Simulation summary

Ag5PS4Cl2 (Amm2)
functional: r²SCAN+D4
calculated smallest direct gap: 2.145 eV

Co3Cu2AgSb6 (R-3), on the lattice of Co3AgPd2Sb6
functional: r2SCAN meta-GGA
mean distance to the nearest neighbour: 2.585 Å
mean distance from the Cu site to its 8 nearest neighbours: 2.759 Å

trigonal AlGeSb (P-3m1, #164)
functional: BLYP
formation energy: -0.2 eV/atom

CaNiGa6 (P4/mmm)
functional: HSE06 hybrid DFT
formation energy: -0.4 eV/atom

tetragonal BeMnS2 (I-42d, #122), at 4.5 GPa
functional: DFT (PBEsol)
remark: doubtful: two programs disagree under PBEsol
electron effective mass: 2.44 m_e

MgCdBe2S4 (P3m1)
functional: r2SCAN meta-GGA
volume: 19 Å³/atom

rock salt mercuric selenide (Fm-3m, #225), started as I4/mmm
functional: r2SCAN meta-GGA
volume: 24 Å³/atom
experiment: HgSe (F-43m): volume = 28.15 Å³/atom (diffraction)

trigonal Sm2O2Se (P-3m1, #164)
functional: DFT (PBEsol)
largest spin moment on one atom: 5.007 μB

triclinic Al5GaAs5Se (P1, #1), on the lattice of ScAl5As5Se
functional: r²SCAN+SOC
density of states within about 0.4 eV of the Fermi level: 0.293 states/eV per atom

cubic UNi2Sn (Fm-3m, #225)
functional: DFT-LDA
elastic constant C44: 41.45 GPa
Poisson's ratio (Hill average): 0.364
longitudinal speed of sound in a polycrystal: 4.443 km/s
transverse speed of sound in a polycrystal: 2.057 km/s
elastic Debye temperature: 274.8 K

triclinic Hf2NbVN4 (P-1, #2), P-1 order with 60% unlike pairs
functional: PET-MAD-S 1.6 (machine-learned potential)
energy relative to the Cm order: -1.429 meV/atom

trigonal ZrNbMo2N4 (P-3m1, #164)
functional: MACE-MPA-0 (machine-learned potential)
elastic constant C44: 49.41 GPa
Poisson's ratio (Hill average): 0.384
longitudinal speed of sound in a polycrystal: 6.806 km/s
transverse speed of sound in a polycrystal: 2.956 km/s
elastic Debye temperature: 448.1 K

trigonal ZrTiVN3 (P3m1, #156)
functional: SevenNet-0 (machine-learned potential)
volume: 10 Å³/atom

monoclinic TiMo3SSe7 (Cm, #8)
functional: r²SCAN+D3(BJ)
shortest distance from Se to its first shell of neighbours: 2.526 Å
longest distance from Se to its first shell of neighbours: 2.616 Å

rhombohedral ScFeO3 (R-3c, #167)
functional: DFT-LDA
magnetic moment: 0.2 μB/atom

C26H10F2N4S2 (P-1), at 3 GPa
functional: LAK
electron effective mass: 0.93 m_e

tetragonal Cu2CaSiTe4 (I-42m, #121)
functional: B3LYP
calculated smallest direct gap: 2.267 eV

Mg2PtO4 (Cmmm)
functional: HSE06 hybrid DFT
volume: 11 Å³/atom

monoclinic MoSnSSe3 (Cm, #8), on the lattice of HfSnSSe3
functional: rev-vdW-DF2
density of states within about 0.2 eV of the Fermi level: 0.440 states/eV per atom

cubic SnZn3 (Pm-3m, #221)
functional: OFR2
remark: doubtful
mean Fermi velocity: 13.28 10⁵ m/s

Cs2N3I (P4/mbm)
functional: r2SCAN meta-GGA
elastic constant C33: 23.62 GPa
elastic constant C44: 8.39 GPa
Poisson's ratio (Hill average): 0.267
longitudinal speed of sound in a polycrystal: 2.570 km/s
transverse speed of sound in a polycrystal: 1.450 km/s
elastic Debye temperature: 153.6 K

NpTeO5, ultrathin sheet
functional: DFT (PBEsol)
electron affinity: 5.5 eV

ZrPd6Ga (Cmmm), P4/mmm order
functional: r2SCAN meta-GGA
volume: 15 Å³/atom

orthorhombic ordered Cd0.75Hg0.25Se (Pmm2, #25)
functional: mBJ
hole mass (harmonic mean over directions): 0.359 m_e